SevenNet-l3i5 (machine-learned potential) gives Hf2PbCaO6 (space group P4/mmm) a lowest zone-centre optic mode frequency (negative when imaginary) of -135.6 1/cm.
PET-OMat-S (machine-learned potential) gives NiSr2TeO6 (space group I4/m) (remark: not the ground state) a cell volume per atom of 12.8 Å^3/atom. When NiSr2TeO6 (C2/m) is measured, the volume is 12.34 Å³/atom (diffraction).
MACE-MPA-0 (machine-learned potential) gives 19H-SiC a cell volume per atom of 10.6 Å^3/atom. Measurements on it find a volume of 10.34 Å³/atom (diffraction).
rSCAN predicts that cubic ZnTe (under biaxial strain of +0.8% in the (001) plane) has a computed minimum vertical band gap of 1.734 eV. In the lab, unstrained ZnTe (sphalerite, F-43m) shows a band gap of 2.25 eV (at Γ).
r2SCAN gives NiAs-type NiTe (space group P63/mmc) (under biaxial strain of -0.5% in the (0001) plane) a cell volume per atom of 18.2 Å^3/atom. Measurements on unstrained NiTe (P63/mmc) find a volume of 18.15 Å³/atom (diffraction).
PBE gives BaPCl (space group Cc) ((001) plane strained biaxially by -3%, remaining dimensions unchanged) a computed minimum vertical band gap of 0.794 eV.
HSE06@PBE predicts that H2CdO2 (space group P-3m1) (-1.6% biaxial strain in the (0001) plane) has a computed band gap of 3.30 eV. In experiments on H2CdO2 (P-3m1), the band gap is 4.45 eV (nanostructure, 40 nm, optical absorption).
PET-OMAD-S (machine-learned potential) gives TaNbN2 (space group P3m1) a shear modulus (VRH average) of 42.78 GPa, a Hill-averaged Young's modulus of 121.4 GPa, a second-order elastic constant C11 of 264.9 GPa, a second-order elastic constant C12 of 209.2 GPa, a second-order elastic constant C13 of 230.2 GPa and a second-order elastic constant C33 of 509.6 GPa.